Simulation summary

We ran DFT-r2SCAN on Al4GeHfO10 (space group Amm2, no. 38) and found that its lowest optical phonon at the zone centre (negative if imaginary) is 107.3 cm⁻¹, its mean electronic relative permittivity is 3.282 and its long-wavelength refractive index (mean over directions) is 1.812. We ran GFN1-xTB (tight binding) on zincblende boron phosphide (+2% uniaxial strain along [110], other dimensions held) and found that its energy relative to the unstrained cell is 5.143 meV/atom and its uniaxial stress, positive in tension is 6.733 GPa. When ClF (space group P21/c) is calculated with r2SCAN+D3(BJ), the lattice constant b is 3.780 Å, the density is 2.455 g/cm³, the mean distance to the nearest neighbour is 1.662 Å and the β of the conventional cell is 104.8 °. When NbTi5C6 (space group P-3m1, no. 164) (+3% uniaxial strain along [0001]) is calculated with DFT-r2SCAN, the volume is 10.5 Å³ per atom. When Cu2HgGeS2Te2 (space group Fmm2, no. 42) is calculated with DFT-r2SCAN (remark: without LO-TO splitting), the highest zone-center phonon is 315 cm⁻¹. We ran DFT-PBEsol on CaAg (space group Cmcm) and found that its volume is 25.8 Å³ per atom. Experimentally, it has a volume of 27.05 Å³/atom (diffraction). When AgRhS2 (space group R3m, no. 160) is calculated with SOGGA, the electron effective mass is 0.24 electron masses. We ran optB88-vdW on AuGaSe2 (space group R-3m, no. 166) (remark: doubtful: it includes the strain energy of another functional's geometry) and found that its formation energy is -0.24 eV per atom. When BaCaF2Br2 (space group P4mm, no. 99) is calculated with DFT (LDA), the computed band gap is 4.35 eV. We ran DFT-PBEsol on Cs3PS3 (space group R3m, no. 160) (-1.5% uniaxial strain along [1-100]) and found that its static dielectric constant is 9.3. When CsRbWF6 (space group P3m1, no. 156) is calculated with DFT-r2SCAN, the volume is 17.9 Å³ per atom. We ran WC on Pt2CuLi (space group Pmmm, no. 47) and found that its computed band gap is 0.00 eV.